TiHf$_{2}$Mg in P4/mmm; HSE06; volume 21 Å³ per atom
Pb2Sn2SeTe3 in R-3m; r2SCAN; volume 32 Å³ per atom
CuLi$_{4}$NBrCl in Imm2, -1% biaxial strain parallel to (010); WC; volume 16 Å³ per atom
LiCrSe2 in R3m; PET-OMat-S (machine-learned potential); volume 20 Å³ per atom
RbAcTe2 in P63/mmc; r2SCAN; volume 44 Å³ per atom
Zr$_{2}$Hf in P6/mmm, -1% biaxial strain parallel to (0001); HSE06; volume 22 Å³ per atom
BiIn$_{2}$SbSe$_{4}$ in P2/m, +0.8% biaxial strain parallel to (001); PET-OMAD-S (machine-learned potential); volume 27 Å³ per atom
Cr$_{2}$LaSiGeC in P4mm; r2SCAN; volume 15 Å³ per atom
NbVC in P21/m; PET-OMat-S (machine-learned potential); volume 13 Å³ per atom
zinc tin phosphide in P$\bar{4}$m2; r2SCAN; volume 23 Å³ per atom
Rb$_{3}$BAs$_{2}$ in C2/c; LDA; volume 32 Å³ per atom [experiment: volume 34.62 Å³/atom (diffraction)]
Sn$_{6}$SiO$_{8}$ in F$\bar{4}$3m, external pressure of 5 GPa; r2SCAN; volume 17 Å³ per atom [experiment: Sn6SiO8 (P63mc) at ambient pressure: volume 18.77 Å³/atom (diffraction)]
GaZnHf$_{2}$ in Fm$\bar{3}$m; LDA; volume 17 Å³ per atom
Mg2AsP7 in P1; BEEF-vdW; volume 21 Å³ per atom
thallium hexafluorophosphate in R$\bar{3}$m, -0.8% biaxial strain parallel to (0001); r2SCAN (remark: doubtful: two programs disagree under PBEsol); volume 15 Å³ per atom [experiment: unstrained TlPF6 (Pa-3): volume 15.64 Å³/atom (diffraction)]
MoTeS$_{4}$ in P2/m; r²SCAN+rVV10; volume 23 Å³ per atom
ordered Mg$_{2.5}$Cd$_{0.5}$Zn$_{2}$Sn in I4/mmm, +2.4% biaxial strain parallel to (001); r²SCAN+D3(BJ); volume 19 Å³ per atom
ordered In$_{0.5}$Al$_{0.5}$Zn in P4/mmm; optB88-vdW; volume 19 Å³ per atom
ordered In$_{0.5}$Ga$_{1.5}$PBi in Amm2; SevenNet-0 (machine-learned potential) (remark: doubtful: it relaxed to a cell whose proportions differ from the given one's by over 8%); volume 28 Å³ per atom
dihafnium sulfide in P6$_{3}$/mmc; r2SCAN; volume 19 Å³ per atom
InS in Pnnm, +0.5% biaxial strain in the (001) plane; PBEsol; volume 23 Å³ per atom [experiment: unstrained InS (Pnnm): volume 23.29 Å³/atom (diffraction)]
Al$_{3}$B$_{2}$As$_{5}$ in R3m, -2.4% biaxial strain parallel to (10$\bar{1}$0); MS0; volume 19 Å³ per atom
AuPdAgMg in Pmmm; LDA; volume 16 Å³ per atom
Sc$_{4}$HgAs$_{4}$Se in R3m, -3% [11$\bar{2}$0] uniaxial strain; SevenNet-l3i5 (machine-learned potential); volume 29 Å³ per atom
ordered SrS$_{0.5}$Se$_{0.5}$ in R$\bar{3}$m; r2SCAN; volume 29 Å³ per atom
Hf2N2Se in P63/mmc; PET-OMat-S (machine-learned potential); volume 15 Å³ per atom
SnCaK$_{2}$S$_{4}$ in P2/m; r²SCAN+D3(BJ)-ATM; volume 25 Å³ per atom
BiSF in Pnma; PET-MAD-S 1.6+D3(BJ) (machine-learned potential); volume 19 Å³ per atom
AgRhMg$_{4}$ in P4/mmm, external pressure of 3 GPa; r2SCAN; volume 17 Å³ per atom
Ti$_{2}$SnPb$_{3}$O$_{9}$ in P4mm; r2SCAN; volume 14 Å³ per atom
CuIrTi in Cmcm, external pressure of 2.5 GPa; HSEsol; volume 13 Å³ per atom
SnIn$_{4}$O$_{8}$ in C2/m, -1.6% [001] uniaxial strain; MACE-MPA-0 (machine-learned potential); volume 15 Å³ per atom